Simulation summary

| compound | space group | case | experiment | method | remark | result |
|---|---|---|---|---|---|---|
| hexagonal MoP | - | +3% biaxial strain in the (11-20) plane | unstrained MoP (P-6m2): volume = 14.35 Å³/atom (diffraction) | hybrid DFT (HSE06) | - | cell volume per atom 15 A^3/atom |
| rhombohedral KRhTe$_{2}$ (potassium rhodium telluride) | R$\bar{3}$m | - | - | DFT-LDA | - | theoretical smallest direct gap 0.632 eV |
| trigonal RbInSbH | P3m1 | - | - | r²SCAN+D3(BJ) | - | E$_{f}$ -0.4 eV per atom |
| CaAgCdSi2 | I-4m2 | - | - | DFT (r2SCAN) | - | ρ 5.232 g/cm³; average nearest-neighbor distance 2.633 Å; unit cell dimension a 4.294 Å; c 10.90 Å; average distance from the Cd site to its 4 nearest neighbors 2.664 Å |
| ferroelectric NaNO$_{2}$ | - | - | - | AFQMC | - | cohesive energy of the solid 3.777 eV per atom |
| MgPd2Zn | Cmmm | - | - | DFT (PBEsol) | - | lowest optical-branch frequency at the BZ center (negative for an imaginary mode) 73.15 cm-1; EPC constant λ 0.163; electronic MFP λ$_{e}$ (T = 300 K) 30.45 nm |
| tetragonal AuGaSe$_{2}$ (gold gallium selenide) | I$\bar{4}$2d | on the lattice of AgGaSe2 | - | DFT (PBEsol) | - | lowest optical-branch frequency at the BZ center (negative for an imaginary mode) -32.15 cm-1 |
| monoclinic BaCaH$_{2}$O$_{2}$At$_{2}$ | Cm | - | - | r²SCAN+D3(BJ) | - | theoretical E$_{g}$ 3.4 eV |
| tetragonal BaPdInSi$_{2}$ (barium palladium indium silicide) | I4mm | - | - | rev-vdW-DF2 | - | cell volume per atom 22 A^3/atom |
| tetragonal Mg-Ni-Ga compound MgNi$_{2}$Ga | P4/mmm | - | - | SCAN | - | E$_{f}$ -0.3 eV per atom |
| PbSb2O6-type MnSb$_{2}$O$_{6}$ | - | - | saturation moment per atom = 0.5444 μB (powder, in a saturating field, 2.4 K, pulsed-field magnetisation up to 25 T) | rMS-RPBEl | - | magnetic moment per atom 0.6 μB per atom |
| tetragonal Au-Ag-Al compound Au$_{2}$AgAl | P4/mmm | - | - | HISS | - | lowest optical-branch frequency at the BZ center (negative for an imaginary mode) 62.83 cm-1 |
| tetragonal La$_{2}$NbAsO$_{8}$ | I$\bar{4}$m2 | +1% biaxial strain in the (100) plane | - | evGW@r²SCAN | - | theoretical E$_{g}$ 7.7 eV |
| tetragonal Mg-Pt-Ag compound Mg$_{2}$PtAg | P4/mmm | - | - | hybrid DFT (HSE06) | - | DOS within ~0.2 eV of E$_{F}$ 0.285 states/eV per atom; average electron speed at the Fermi level 10.17 10⁵ m/s |
| tetragonal HfAlC$_{2}$ (hafnium aluminum carbide) | P4/mmm | - | - | DFT (r2SCAN) | - | ρ$_{ab}$ (phonon-limited, 300 K) 33.88 μΩ·cm; e-ph resistivity at room temperature (I ∥ c) 17.02 μΩ·cm; EPC constant λ 0.851; electronic MFP λ$_{e}$ (T = 300 K) 3.700 nm |
| monoclinic Mg$_{2}$CdSe$_{3}$ (magnesium cadmium selenide) | Cc | - | - | DFT (r2SCAN) | - | cell volume per atom 27 A^3/atom |
| CsMgSbBr6 | P312 | - | - | DFT (PBEsol) | - | lowest optical-branch frequency at the BZ center (negative for an imaginary mode) 24.42 cm-1; average electronic part of the relative permittivity 3.457; long-wavelength refractive index n$_{∞}$ averaged over polarisation directions 1.859; birefringence n$_{∥}$ − n$_{⊥}$ relative to the optic axis -0.213 |
| wolframite-type NiMoO$_{4}$ | - | - | - | hybrid DFT (HSE06) | not the ground state | shortest O–X distance (X in the first shell) 1.770 Å; maximum first-shell O–neighbour separation r$_{max}$ 2.154 Å |
| monoclinic KLaSn$_{2}$O$_{6}$ (potassium lanthanum tin oxide) | C2/m | on the lattice of KLaTi2O6 | - | hybrid DFT (HSE06) | - | theoretical E$_{g}$ 4.7 eV |
| trigonal HfMo$_{2}$O$_{8}$ (hafnium molybdenum oxide) | P$\bar{3}$m1 | -1.2% biaxial strain in the (0001) plane | - | HSE06+D3 | - | unit cell dimension a 5.755 Å; ρ 4.612 g/cm³; average nearest-neighbor distance 1.767 Å; shortest Mo–X distance (X in the first shell) 1.689 Å; maximum first-shell Mo–neighbour separation r$_{max}$ 1.772 Å |
| monoclinic Bi$_{2}$ScO$_{4}$F | C2/m | - | - | BEEF-vdW | doubtful | reciprocal of the direction-averaged inverse hole effective mass 1.058 m_e |
| Sr2SiF8 | C2/m | +2% uniaxial strain along [001] | - | SevenNet-l3i5 (machine-learned potential) | - | cell volume per atom 15 A^3/atom |
| monoclinic CsRbAs$_{2}$F$_{8}$ | C2 | - | - | DFT (PBEsol) | - | lowest optical-branch frequency at the BZ center (negative for an imaginary mode) 33.16 cm-1; average electronic part of the relative permittivity 2.211; long-wavelength refractive index n$_{∞}$ averaged over polarisation directions 1.487 |
| tetragonal ZnPb$_{4}$Se$_{2}$Te$_{3}$ | I$\bar{4}$m2 | - | - | r²SCAN+rVV10+SOC | - | E$_{f}$ -0.2 eV per atom |
| SnZnAg2STe3 | Cm | - | - | optB88-vdW | - | E$_{f}$ -0.3 eV per atom |
| monoclinic Nb-Mo-Al compound NbMo$_{3}$Al$_{4}$ | Pm | - | - | DFT (r2SCAN) | - | cell volume per atom 16 A^3/atom |
| orthorhombic MnPd$_{2}$PtO$_{6}$ (manganese palladium platinum oxide) | Cmmm | - | - | WC | - | theoretical E$_{g}$ 0.0 eV |
| VRh2Pt | P4/mmm | - | - | PET-OMAD-S (machine-learned potential) | - | cell volume per atom 14 A^3/atom |
| Ba2CaSrTaNbO9 | P3m1 | - | - | DFT (PBEsol) | - | cell volume per atom 15 A^3/atom |
| rhombohedral MgSnTe$_{2}$ (magnesium tin telluride) | R$\bar{3}$m | - | - | HSE12s | - | DOS within ~0.2 eV of E$_{F}$ 0.012 states/eV per atom |
| SrCaHgP2 | Cmc21 | - | - | DFT (r2SCAN) | - | electron effective mass 0.18 m_e |
| hexagonal N | P6$_{3}$/mmc | - | a = 4.04, c = 6.6 Å (β, hexagonal, 39 K), density = 0.995 g/cm³ (β, hexagonal, X-ray) | HSE06+D3 | - | unit cell dimension a 3.670 Å; ρ 1.074 g/cm³; average nearest-neighbor distance 1.102 Å; shortest N–X distance (X in the first shell) 1.102 Å; maximum first-shell N–neighbour separation r$_{max}$ 1.102 Å |